DFT results

| compound | space group | case | lab value | functional | remark | atomic volume [Å^3/atom] |
|---|---|---|---|---|---|---|
| TaIrCo2 | P4/mmm | - | - | r2SCAN+rVV10 | - | 12.7 |
| rhombohedral BTO | - | - | volume 12.84 Å³/atom (diffraction) | rigid-ion Morse (force field) | doubtful | 12.8 |
| MgHg2Te3 | I-4m2 | -0.8% uniaxial strain along [110] | - | DFT-r2SCAN | - | 34.9 |
| Sn3SiC4 | P-43m | - | - | DFT-r2SCAN | - | 14.4 |
| Sb | Pm-3m | - | volume 31.55 Å³/atom (diffraction) | PET-OMAD-S (machine-learned potential) | - | 28.7 |
| Ba3ZrTi2O9 | P-3m1 | - | - | PET-MAD-S 1.6+D3(BJ) (machine-learned potential) | - | 13.3 |
| Ga2SeS | P3m1 | - | - | PET-MAD-S 1.6+D3(BJ) (machine-learned potential) | - | 22.9 |
| TiMo | Cmmm | under uniaxial strain of -0.8% in the [010] direction | - | EAM (force field) | doubtful: it relaxed to a cell whose proportions differ from the given one's by over 8% | 16.5 |
| thorium oxysulfide (ThOS) | P4/nmm | - | volume 17.62 Å³/atom (100 K, diffraction) | SevenNet-l3i5 (machine-learned potential) | - | 17.9 |
| InAlP2 | P-4m2 | -1% (001) biaxial strain | - | DFT-PBEsol | - | 22.6 |
| rhombohedral Ba2BiTaO6 | - | -3% (10-10) biaxial strain | - | DFT-PBEsol | - | 15.2 |
| CsCl-type cobalt aluminide | - | - | - | DFT-PBE | - | 11.7 |
| La2NP | R-3m | -1% (0001) biaxial strain | - | DFT-PBE | - | 22.6 |
| In3AlO6 | R-3 | ordering with R3 symmetry, 12% of pairs unlike | - | SevenNet-0 (machine-learned potential) | - | 12.1 |
| Ga7AlN8 | P3m1 | - | - | PET-OMat-S (machine-learned potential) | - | 11.6 |
| Cu3NF3 | Pm-3m | - | - | DFT-PBEsol | - | 10.2 |